DFT results

FeGa in Cmcm / WC (remark: not the ground state) / electronic density of states near the Fermi level (within about 0.2 eV): 0.856 states/eV per atom / ⟨v_F⟩: 2.783 10⁵ m/s / spin polarisation of the electronic states near the Fermi level: -51.51 % / highest spin moment of any atom: 2.002 Bohr magnetons
rhombohedral MgBi2Te4 (magnesium bismuth telluride) in R-3m, no. 166 / HSE06+D3 / atomic volume: 32.1 Å^3/atom
rhombohedral Cs2HfBr6 (cesium hafnium bromide) in R-3m, no. 166 / HSE06 / theoretical minimum direct band gap: 4.434 eV
tetragonal FeAs2 (iron diarsenide) in I4/mcm, no. 140 / PBEsol / atomic volume: 14.0 Å^3/atom [experiment: FeAs2 (Pnnm): volume = 15.23 Å³/atom (diffraction)]
TaRhCoZn in I-4m2, at 10 GPa / optB86b-vdW / electronic density of states near the Fermi level (within about 0.2 eV): 0.363 states/eV per atom / ⟨v_F⟩: 5.288 10⁵ m/s
monoclinic Y4Te3Se4 in C2/m, no. 12 / MACE-MPA-0 (machine-learned potential) / atomic volume: 30.4 Å^3/atom
NaBi2TaO6 in R3, -3% biaxial strain in the (10-10) plane / r2SCAN (remark: without LO-TO splitting) / highest phonon wavenumber at q = 0 (without LO–TO splitting): 738 cm-1
monoclinic ordered CuIn0.5Al0.5O2 in C2/m, no. 12 / r2SCAN / Voigt–Reuss–Hill shear modulus: 57.74 GPa / E_Hill: 154.6 GPa / Hill-averaged Poisson ratio: 0.338 / polycrystalline longitudinal sound velocity: 6.360 km s⁻¹ / aggregate shear-wave velocity V_S: 3.143 km s⁻¹
Mg2SSe in R-3m, -3% biaxial strain in the (0001) plane / LDA / atomic volume: 17.7 Å^3/atom
KLaBaF6 in P3 / HSE06 / theoretical electronic band gap: 9.06 eV
orthorhombic Co-Ga-Al compound CoGaAl2 in Cmcm, no. 63 / HISS / atomic volume: 13.6 Å^3/atom
tetragonal Hf2RuN3 (hafnium ruthenium nitride) in I4/mmm, no. 139 / OFR2 / theoretical electronic band gap: 0.00 eV